| Formula | Space group | Case | Method | Result | experiment |
|---|---|---|---|---|---|
| Pd5Ca | No. 191 | [11-20]–[0001] shear strain: +1.5% | PBEsol | mean density of states in a window of roughly ±0.2 eV centred on E_F 0.850 states/eV per atom; strain energy 0.726 meV atom⁻¹; σ_shear 0.880 GPa | - |
| TiKOSe | No. 25 | lattice fixed to that of RbTiOSe | PBE | mean density of states in a window of roughly ±0.2 eV centred on E_F 0.459 states/eV per atom; mean magnitude of the group velocity on the Fermi surface 1.634 10⁵ m/s; electron spin polarization in an energy window around E_F 97.75 %; maximum site-projected spin moment 0.820 Bohr magnetons | - |
| Co2MoVP4 | P-6m2 | -1.5% uniaxial strain along [0001] | rSCAN | mean density of states in a window of roughly ±0.2 eV centred on E_F 0.428 states/eV per atom | - |
| Ta3Hf2C5 | No. 166 | - | r2SCAN | mean density of states in a window of roughly ±0.2 eV centred on E_F 0.247 states/eV per atom | - |
| NiPtGe2 | No. 31 | (001) plane strained biaxially by +1%, remaining dimensions unchanged | PBEsol | mean density of states in a window of roughly ±0.2 eV centred on E_F 0.323 states/eV per atom; strain energy 3.044 meV atom⁻¹; avg. in-plane stress (+ = tension) 3.459 GPa | - |
| MoN | P63/mmc | - | PBEsol | mean density of states in a window of roughly ±0.2 eV centred on E_F 0.376 states/eV per atom; Hill shear modulus 235.2 GPa; Young's modulus (Voigt–Reuss–Hill average) 585.6 GPa; C11 653.0 GPa; C12 220.8 GPa; C13 225.6 GPa | MoN (P63mc): shear modulus 190 GPa (ultrasonic sound velocities) |
| VNb4C2N3 | No. 187 | - | RPBE | mean density of states in a window of roughly ±0.2 eV centred on E_F 0.506 states/eV per atom | - |
| CuNiCo3 | No. 160 | - | PBEsol | mean density of states in a window of roughly ±0.2 eV centred on E_F 0.901 states/eV per atom; electron spin polarization in an energy window around E_F -65.28 %; maximum site-projected spin moment 1.705 Bohr magnetons | - |